Ga incorporated on the Si sublattice (site 1 of 3) in ordered TiGe$_{0.5}$Si$_{1.5}$ (C222) (5.56% Ga doping) was studied in DFT (r2SCAN), where its a-axis lattice constant equals 4.851 Å, its b lattice parameter equals 8.615 Å, its lattice parameter c equals 8.350 Å, its avg. dopant–NN distance (10 neighbors) equals 2.715 Å and its relative variation of the volume per atom equals 0.649 %.
Within DFT (r2SCAN), cesium tin(IV) chloride (Cs$_2$SnCl$_6$) (I4/mmm) is found to have an a-axis lattice constant of 7.413 Å, a lattice parameter c of 10.48 Å, a mass density of 3.444 g/cc, an average nearest-neighbour interatomic distance of 2.733 Å and a mean Cs–neighbor distance (12 nearest neighbors) of 3.710 Å.
O incorporated on the C sublattice (next to 3 Nb and 3 Zr) in Nb$_2$ZrC$_3$ (P$\bar{3}$m1) (8.33% O doping) was studied in DFT (PBE), where its a-axis lattice constant equals 3.229 Å, its lattice parameter c equals 7.857 Å, its avg. dopant–NN distance (6 neighbors) equals 2.377 Å and its relative variation of the volume per atom equals 0.038 %.
W incorporated on the Nb sublattice in niobium diantimonide (NbSb$_2$) (C2/m) (16.7% W doping) was studied in DFT (PBE), where its a-axis lattice constant equals 10.32 Å, its b lattice parameter equals 3.672 Å, its lattice parameter c equals 8.358 Å, its avg. dopant–NN distance (9 neighbors) equals 2.922 Å and its relative variation of the volume per atom equals -0.871 %.
InAl2Sb3 (P3m1) was studied in DFT (PBE), where its a-axis lattice constant equals 4.499 Å and its lattice parameter c equals 11.02 Å.
GeSSe (P3m1) was studied in PBE+D3(BJ), where its a-axis lattice constant equals 3.504 Å, its lattice parameter c equals 11.61 Å, its mass density equals 4.939 g/cc, its average nearest-neighbour interatomic distance equals 2.478 Å and its mean spacing of neighbouring layers equals 5.807 Å. In experiments on GeSSe (α), the density is 4 g/cm³.
Within PBE+D3(BJ), P substituting for Se (site 1 of 3) in Sb2As2Se3Te3 (Cm) (1 in 9) is found to have an a-axis lattice constant of 6.888 Å, a b lattice parameter of 4.011 Å, a lattice parameter c of 19.14 Å, an avg. dopant–NN distance (6 neighbors) of 2.752 Å and a relative variation of the volume per atom of -1.452 %.
palladium selenite (PdSeO$_3$) (P2$_1$/m) was studied in rev-vdW-DF2, where its a-axis lattice constant equals 3.882 Å, its b lattice parameter equals 6.443 Å, its lattice parameter c equals 6.057 Å, its mass density equals 5.140 g/cc, its average nearest-neighbour interatomic distance equals 1.810 Å and its lattice parameter β (conventional cell) equals 95.30 degrees. In the lab, it shows a = 3.888, b = 6.417, c = 6.105 Å (single crystal, 193 K, single-crystal X-ray diffraction, on the paper's own axes).